Calculated properties

CuAg in Pmmn
functional: DFT-HSE06
heat of formation: 0.1 eV per atom

ordered HfSe0.5S1.5 in P-3m1
functional: rVV10
heat of formation: -1.6 eV per atom

Sc2In2Ga3N7 in R3m
functional: DFT-PBEsol
heat of formation: -0.6 eV per atom

NaLiCd3O4 in Cm
functional: MACE-MPA-0 (machine-learned potential)
heat of formation: -1.3 eV per atom

GaAl2BN4 in I-42m
functional: rMS-RPBEl
heat of formation: -0.9 eV per atom

RhSn2 in I4/mcm
functional: DFT-r2SCAN
heat of formation: -0.4 eV per atom

Mg4AuAl in I422
functional: DFT-PBEsol
heat of formation: -0.2 eV per atom

TaVN in P31m
functional: DFT-HSE06
remark: doubtful: it includes the strain energy of another functional's geometry
heat of formation: -1.0 eV per atom

La3AuGa2 in P4/mmm
functional: PET-OMat-S (machine-learned potential)
heat of formation: -0.6 eV per atom

CaMg6Y in P-6m2
functional: DFT-PBEsol
heat of formation: -0.1 eV per atom

TaIr2B4 in Immm
functional: PET-OMat-S (machine-learned potential)
heat of formation: -0.3 eV per atom

TiAlC in P4/nmm
functional: DFT-HSE06
remark: doubtful: it includes the strain energy of another functional's geometry
heat of formation: -0.5 eV per atom

CoNiCuGa2 in P3m1
functional: OFR2
heat of formation: -0.2 eV per atom

HfTaW in Imma
functional: DFT-HSE06
heat of formation: -0.1 eV per atom

YRhC2 in Amm2
functional: MACE-MPA-0 (machine-learned potential)
heat of formation: -0.4 eV per atom

TiGeAs in I4mm
functional: PET-OMat-S (machine-learned potential)
heat of formation: -0.4 eV per atom

Pd2InHf in P4/mmm
functional: DFT-PBEsol
heat of formation: -0.6 eV per atom

Sc2ZnGeO6 in R3
functional: DFT (LDA)
heat of formation: -2.9 eV per atom

RbAuS2 in P4/mbm
functional: DFT-r2SCAN
heat of formation: -0.7 eV per atom

ordered AgBr1.5Cl0.5 in Pm
functional: BEEF-vdW
remark: doubtful: it relaxed to a cell whose proportions differ from the given one's by over 8%
heat of formation: -0.4 eV per atom

NiPdP in P-62m
functional: r²SCAN+rVV10
heat of formation: -0.3 eV per atom

ZrAuGa in P-6m2
functional: DFT-PBEsol
heat of formation: -0.7 eV per atom

LaNi4Si in Cmmm
functional: LAK
remark: doubtful: it includes the strain energy of another functional's geometry
heat of formation: -0.4 eV per atom

WRuRhPt in Pmmm
functional: r²SCAN+SOC
heat of formation: -0.2 eV per atom

MgAl2Se4 spinel
functional: AM05
heat of formation: -0.9 eV per atom

MgIn2TiO6 in R3
functional: MACE-MPA-0 (machine-learned potential)
heat of formation: -2.4 eV per atom

YSc2In3S6 in C2/m
functional: DFT-r2SCAN
heat of formation: -1.6 eV per atom

Ba2TiNbO6 in Fm-3m
functional: DFT (LDA)
remark: doubtful: it includes the strain energy of another functional's geometry
heat of formation: -3.4 eV per atom

ε-dititanium nitride
functional: rSCAN
remark: doubtful: it includes the strain energy of another functional's geometry
heat of formation: -1.5 eV per atom
experiment: formation enthalpy -397.4 kJ/mol, or -1.373 eV/atom (handbook value quoted as experimental)

potassium hexahydridosilicate (K2SiH6) in Fm-3m
functional: DFT-HSE06
heat of formation: -0.2 eV per atom

BaLaV2O5 in P4/mmm
functional: DFT-r2SCAN
heat of formation: -2.9 eV per atom

Ti3Pt2PdCu2Al in Amm2
functional: DFT-HSE06
heat of formation: -0.7 eV per atom